- Pb2ZnSn3Se6 [C2/m]: GGA-PBEsol E_f -0.44 eV atom⁻¹
- rhombohedral niobium aluminum carbide Nb2AlC [R-3m], biaxially strained by +1.5% in the (0001) plane: optB88-vdW near-Fermi-level density of states (DOS, window half-width ≈ 0.2 eV) 0.534 states/eV per atom, Fermi-surface average of v_F 4.177 10⁵ m/s
- orthorhombic ReNi2 intermetallic [Cmcm]: mBEEF V/N 11.5 Å^3/atom
- Ag5SnSb [P4/mmm]: r²SCAN near-Fermi-level density of states (DOS, window half-width ≈ 0.2 eV) 0.285 states/eV per atom
- AuCuGaAl [Cmme], on the lattice of IrCuGaAl: HSE near-Fermi-level density of states (DOS, window half-width ≈ 0.2 eV) 0.287 states/eV per atom
- cubic MgRh2Ga intermetallic [Fm-3m]: vdW-DF-C09 near-Fermi-level density of states (DOS, window half-width ≈ 0.2 eV) 0.297 states/eV per atom, Fermi-surface average of v_F 7.623 10⁵ m/s
- Cd3PbTe4 [Pmm2], on the lattice of Cd3HgTe4: GGA-PBEsol theoretical minimum direct energy gap 1.493 eV
- orthorhombic Ba1 Co2 N2 Pd2 Sr3 [Fmmm], (010) in-plane biaxial strain of +1%, no out-of-plane cell relaxation: r2SCAN+SOC theoretical VBM–CBM gap 0.00 eV
- monoclinic Cl [P2_1/c]: GW (G₀W₀@r2SCAN) theoretical minimum direct energy gap 5.052 eV
- cubic copper aluminum boride Cu6Al2B [Fm-3m]: GGA-PBEsol softest optical mode frequency at q = 0 (negative if unstable) 103.9 cm⁻¹
- trigonal P2 Sn2 Te5 [P-3m1]: rVV10 (remark: without LO-TO splitting) highest optical phonon frequency at Γ 223 cm⁻¹
- alpha-Sn [Fd-3m], uniaxial strain ε = -2% along [110]: GFN1-xTB (tight binding) V/N 34.2 Å^3/atom; vs measured: unstrained Sn (Fd-3m): volume 34.19 Å³/atom (diffraction)
- LaCuGa [Imm2]: HSE theoretical VBM–CBM gap 0.00 eV
- trigonal As3 Ga6 N1 P2 [P3m1]: optPBE-vdW V/N 21.0 Å^3/atom
- hexagonal scandium aluminum nitride ScAl2N3 [P-6m2], uniaxial strain ε = +1.5% along [1-100]: MACE-MPA-0 (machine-learned potential) V/N 11.2 Å^3/atom
- tetragonal Cu2InGa intermetallic [P4/mmm]: vdW-DF-cx near-Fermi-level density of states (DOS, window half-width ≈ 0.2 eV) 0.330 states/eV per atom
- AgZnVO4 [I-4], +0.8% biaxial strain in the (100) plane: r²SCAN V/N 15.3 Å^3/atom
- trigonal potassium sodium hafnium fluoride KNaHfF6 [P312]: r²SCAN softest optical mode frequency at q = 0 (negative if unstable) 67.38 cm⁻¹, average ε_∞ 1.861, static refractive index n(0) averaged over directions 1.364, optical birefringence (extraordinary minus ordinary) -0.018
- orthorhombic Au3Ag4 intermetallic [Immm], uniaxial strain ε = +2.4% along [010]: DFT-LDA near-Fermi-level density of states (DOS, window half-width ≈ 0.2 eV) 0.247 states/eV per atom
- CuO [P42/mmc], +4.5% biaxial strain in the (100) plane, other dimensions held: r²SCAN near-Fermi-level density of states (DOS, window half-width ≈ 0.2 eV) 0.580 states/eV per atom, Fermi-surface average of v_F 2.796 10⁵ m/s, E(ε) − E(0) 53.37 meV/atom, average in-plane normal stress (+ tensile, − compressive) 15.84 GPa
- orthorhombic Ba1 S1 Se3 Sr3 [Pmmm]: GGA-PBEsol (remark: doubtful) m_e* 0.39 mₑ
- monoclinic HfO2 [P21/c], +3% shear strain between [100] and [010]: DFT-LDA theoretical VBM–CBM gap 3.97 eV; vs measured: unstrained HfO2 (monoclinic, P21/c): band gap 5.7 eV
- Pt6SiGe [I-42m]: DFT-LDA near-Fermi-level density of states (DOS, window half-width ≈ 0.2 eV) 0.272 states/eV per atom
- triclinic Al1 Ga1 Hg1 S3 Se1 [P1], biaxially strained by -3% in the (010) plane: GGA-PBEsol V/N 22.1 Å^3/atom
- monoclinic lithium lutetium ruthenium oxide LiLu2RuO6 [P2_1/c]: HISS net magnetic moment μ 0.30 μ_B/atom
- cubic lanthanum oxide LaO [Fm-3m]: PET-OMAD-S (machine-learned potential) Poisson's ratio (Voigt–Reuss–Hill average) 0.257, polycrystalline longitudinal sound velocity 5.594 km s⁻¹, transverse wave speed c_T in a polycrystalline solid 3.201 km s⁻¹, Debye temperature from elastic wave velocities 413.0 K; vs measured: Debye temperature 305 K (polycrystal, calorimetric, normal-state heat capacity)
- CsLiZnTe2 [I-4m2]: rSCAN m_e* 0.21 mₑ
- orthorhombic HfIrCuAl intermetallic [Imm2]: r2SCAN+rVV10 V/N 15.1 Å^3/atom
- trigonal Pd2In3 intermetallic [P-3m1], uniaxial strain ε = +2.4% along [0001]: TM (remark: doubtful) E(ε) − E(0) 4.776 meV/atom
- rhombohedral Pb5 S4 Te1 [R-3m]: SOGGA (remark: doubtful: it includes the strain energy of another functional's geometry) E_f -0.47 eV atom⁻¹
- cubic gadolinium scandium oxide Gd3ScO [Pm-3m]: GGA-PBEsol (remark: not the ground state) near-Fermi-level density of states (DOS, window half-width ≈ 0.2 eV) 1.020 states/eV per atom, spin polarisation of the electronic states near the Fermi level -28.69 %, Voigt–Reuss–Hill shear modulus 39.78 GPa, E_VRH 100.1 GPa, elastic stiffness constant C11 107.8 GPa, elastic stiffness constant C12 49.74 GPa
- monoclinic aluminum scandium oxide AlScO3 [P2_1/m]: PET-OMat-S (machine-learned potential) Voigt–Reuss–Hill shear modulus 65.27 GPa, E_VRH 166.5 GPa, Poisson's ratio (Voigt–Reuss–Hill average) 0.275, polycrystalline longitudinal sound velocity 7.646 km s⁻¹, transverse wave speed c_T in a polycrystalline solid 4.258 km s⁻¹, Debye temperature from elastic wave velocities 633.5 K; vs measured: AlScO3 (perovskite, Pnma): shear modulus 140 GPa (isotropic aggregate value), longitudinal speed of sound 10.08 km/s (isotropic aggregate value), transverse speed of sound 5.72 km/s (isotropic aggregate value)